We ran LAK on tetragonal Sr2Zn3Al5 (space group P-4m2) (ε_biax = +3% in the (110) plane) and found that its calculated band gap is 0.00 eV.

We ran r2SCAN on rhombohedral InB4NP4 (space group R3m) (lattice fixed to that of GaB4NP4) and found that its mean distance to the nearest neighbour is 1.877 Å and its mean distance from the In site to its 4 nearest neighbours is 2.424 Å.

We ran PET-OMat-S (machine-learned potential) on tetragonal Fe3CoPd2Ni6 (space group P4mm) (ε_biax = +1.5% in the (110) plane) and found that its volume is 12.1 Å³/atom.

When monoclinic ZrPt2S6 (space group C2/m) is calculated with r2SCAN+rVV10, the lattice constant a is 13.23 Å, the lattice constant b is 3.588 Å, the lattice constant c is 7.930 Å, the density is 6.157 g/cm³, the mean distance to the nearest neighbour is 2.415 Å and the β of the conventional cell is 105.1 °.

When tetragonal Ru4CoAu4 (space group I4/mmm) is calculated with PET-OMat-S (machine-learned potential), the volume is 15.4 Å³/atom.

We ran PBEsol on hexagonal KSrSiO3F (space group P-6m2) (lattice fixed to that of KSrCO3F) and found that its static permittivity is 11.5.

We ran PBEsol on CuNb (space group Pm-3m) (on the lattice of CuHf) (remark: without LO-TO splitting) and found that its top optical phonon is 120 cm-1.

We ran HSE06 on Sr2MgH6 (space group P-3m1) (+2% uniaxial strain along [11-20]) (remark: doubtful) and found that its hole mass (harmonic mean over directions) is 0.515 m_e.

When CuAlS2 (I-42d) is measured, the band gap is 3.55 eV (as the free exciton's energy, at 10 or 77 K, by photoluminescence, on a single crystal). When chalcopyrite CuAlS2 (space group I-42d) ((110) in-plane biaxial strain of +2%, no out-of-plane cell relaxation) is calculated with GLLB-SC, the calculated smallest direct gap is 3.614 eV.

When Sr2Sc2O5 (space group P4/mmm) (-2.25% biaxial strain in the (100) plane) is calculated with LDA, the calculated band gap is 2.06 eV.

We ran PET-MAD-S 1.6 (machine-learned potential) on tetragonal SnSi5C6 (space group P-4m2) and found that its elastic constant C44 is 192.7 GPa, its Poisson's ratio (Hill average) is 0.188, its Vickers hardness (empirical estimate) is 23.27 GPa, its longitudinal speed of sound in a polycrystal is 9.902 km/s, its transverse speed of sound in a polycrystal is 6.140 km/s and its elastic Debye temperature is 900.5 K.

When LaLiCu2Ni2 (space group P-3m1) (+1% biaxial strain in the (10-10) plane) is calculated with r2SCAN, the lattice constant c is 6.707 Å, the density is 6.818 g/cm³, the mean distance to the nearest neighbour is 2.502 Å, the shortest distance from La to its first shell of neighbours is 2.978 Å, the longest distance from La to its first shell of neighbours is 3.354 Å and the strain normal to the (10-10) plane is -1.036 %.

When rhombohedral Ga7N5P2 (space group R3m) is calculated with r2SCAN, the energy of formation is -0.40 eV/atom.

When Na6CdSn2 (space group C2/m) (-1% biaxial strain in the (100) plane) is calculated with r2SCAN, the lattice constant a is 10.30 Å, the lattice constant b is 5.402 Å, the lattice constant c is 9.261 Å, the density is 3.162 g/cm³, the mean distance to the nearest neighbour is 3.026 Å and the shortest distance from Na to its first shell of neighbours is 3.136 Å.

We ran r2SCAN on rhombohedral RbYS2 (space group R-3m) (shear strain of +2.4% between the [11-20] and [0001] directions) and found that its mean distance to the nearest neighbour is 2.891 Å, its shortest distance from Y to its first shell of neighbours is 2.762 Å and its longest distance from Y to its first shell of neighbours is 2.780 Å.

When orthorhombic Ca2In (space group Pnma) (ε_biax = +1% in the (001) plane) is calculated with optB88-vdW, the calculated band gap is 0.00 eV.

We ran r2SCAN on tetragonal HfZrTi2Mn2Ru2 (space group P-4m2) (remark: doubtful; without LO-TO splitting) and found that its top optical phonon is 252 cm-1.

We ran PET-MAD-S 1.6 (machine-learned potential) on rhombohedral AlB4P5 (space group R3m) and found that its bulk modulus is 141 GPa.

When trigonal In4Bi (space group P-3m1) is calculated with MACE-MPA-0 (machine-learned potential), the lowest optical phonon at the zone centre (negative if imaginary) is 12.58 cm⁻¹.

We ran PET-OMAD-S (machine-learned potential) on rhombohedral Mo5Al2C2N (space group R-3m) and found that its volume is 12.3 Å³/atom.

When trigonal WMoCo8Al2 (space group P3m1) is calculated with HSE06, the calculated band gap is 0.00 eV.

We ran rev-vdW-DF2 on trigonal ZrTaI6 (space group P-31m) (remark: doubtful: the cells may be in different spin or electronic states, so their differences needn't come from the stated change) and found that its volume is 35.3 Å³/atom.

We ran PBEsol on orthorhombic ZrCrSb (space group Pnma) (+1.6% uniaxial deformation along [010]) and found that its largest spin moment on one atom is 2.516 μB, its energy relative to the unstrained cell is 1.657 meV/atom and its uniaxial stress, positive in tension is 1.759 GPa.

We ran PET-MAD-S 1.6 (machine-learned potential) on tetragonal Rh4CuZnGa2 (space group P4/mmm) and found that its lowest optical phonon at the zone centre (negative if imaginary) is 89.57 cm⁻¹.